Within PBEsol, Mn₂YbGe₂ (I4/mmm) (-0.8% equibiaxial strain in (001)) (remark: not the ground state; 4f moments left out) is found to have a degree of spin polarisation around EF of -18.62 %, a max. atomic spin moment ms of 2.077 Bohr magnetons, an elastic strain energy of 1.292 meV atom⁻¹ and a half-trace of the in-plane stress tensor (compression negative) of -1.277 GPa. Experiment gives Mn2YbGe2 (I4/mmm) an ordered moment of 3.03 μB (for Mn, at 10 K, by neutron diffraction, on a powder). Rb4OsO4 (C2/m) was studied in r2SCAN, where its max. atomic spin moment ms equals 1.359 Bohr magnetons. CuBaSO (Pmmm) ([001] axis strained uniaxially by -1.5%) was studied in MACE-MPA-0 (machine-learned potential), where its mean atomic volume equals 21 A^3/atom. Within HSE06, Ti₄HfN₅ (I4/mmm) ([110] axis strained uniaxially by +0.75%) is found to have a calculated band-gap energy of 0.0 eV.